We ran PBE0 on NbSI2 [C2, No. 5] and found that its theoretical E_g (direct) is 2.134 eV.

When Ca3Sr3As4P2 [P-62m, No. 189] is calculated with MS-B86bl, the theoretical E_g (direct) is 1.244 eV.

We ran LC-ωPBE on Bi8SeS5Te6 [Pm, No. 6] (remark: doubtful: differences from other cells or methods may come from unequal k-meshes, smearings or other settings) and found that its theoretical E_g (direct) is 4.706 eV.

When ZnMg2Sb2 [P3m1, No. 156] is calculated with HSE06 (remark: doubtful), the theoretical E_g (direct) is 1.202 eV.

We ran SCAN on Cs2O [Pnma, No. 62] and found that its theoretical E_g (direct) is 2.311 eV. Experiment gives Cs2O (R-3m) a smallest direct gap of 2.2 eV (powder, 4.2 K, optical absorption).

When NiPt2Ti3Si3 [P3m1, No. 156] is calculated with B3PW91, the theoretical E_g (direct) is 2.249 eV.

We ran B1WC on TeAsCl [C2/m] and found that its theoretical E_g (direct) is 1.690 eV.

We ran HSE06 on In8Al2P8BiSb [Pm, No. 6] and found that its theoretical E_g (direct) is 0.543 eV.